Computed values

InGa2P2As [I-4m2], at 3 GPa | rSCAN | calculated minimum vertical band gap: 1.380 eV
AgAl2O3Br [Cm], on the lattice of AgAl2O3I | HSE | calculated minimum vertical band gap: 2.192 eV
monoclinic Si6GeCSn4 [C2], (001)-plane biaxial strain: +1.2% | HISS (remark: doubtful) | calculated minimum vertical band gap: 0.419 eV
orthorhombic MgCd2ZnSe4 [Amm2] | HSE | calculated minimum vertical band gap: 2.081 eV
M-type LuTaO4 [C2/c] | DFT-LDA | calculated minimum vertical band gap: 4.103 eV
zinc-blende CaTe | TM | calculated minimum vertical band gap: 3.075 eV
rhombohedral FrKI2 [R-3m] | HSE | calculated minimum vertical band gap: 4.556 eV
tungstenite (WS2) [P63/mmc], under +2.25% shear between [11-20] and [0001] | HSE06+D3 | calculated minimum vertical band gap: 2.324 eV | total energy per atom referenced to zero strain: 0.336 meV/atom | shearing stress (τ): 0.256 GPa; vs experimental value: unstrained WS2 (P63/mmc): smallest direct gap 2.0 eV (300 K, A exciton transition energy, exciton binding not added)
hexagonal CdTe | PBEsol+SOC | calculated minimum vertical band gap: 0.277 eV; vs experimental value: CdTe (wurtzite, P63mc): band gap 1.53 eV (nanostructure, micro-photoluminescence)
monoclinic Cs2BaZn2Se3S [Cm] | DD-r2SCANH | calculated minimum vertical band gap: 3.421 eV
BiPO4 [Cmcm] | AM05 | calculated minimum vertical band gap: 4.130 eV
Li7O2Cl3 [I4/mmm], at 6 GPa | GGA-PBEsol | calculated minimum vertical band gap: 5.231 eV
tetragonal In3BSb4 [I-42m] | HSE | calculated minimum vertical band gap: 0.500 eV | harmonic mean of the directional hole effective masses: 0.079 m_0
Rb2Ca2SbBi [P4mm] | GGA-PBEsol | calculated minimum vertical band gap: 1.319 eV
rhombohedral MgO [R3m] | DFT-LDA | calculated minimum vertical band gap: 3.665 eV; vs experimental value: MgO (rock-salt, Fm-3m): band gap 7.8 eV (approximate)
rhombohedral Cs3Li3P2 [R-3m], cell parameters taken from Cs3Li3As2 | DD-r2SCANH | calculated minimum vertical band gap: 2.804 eV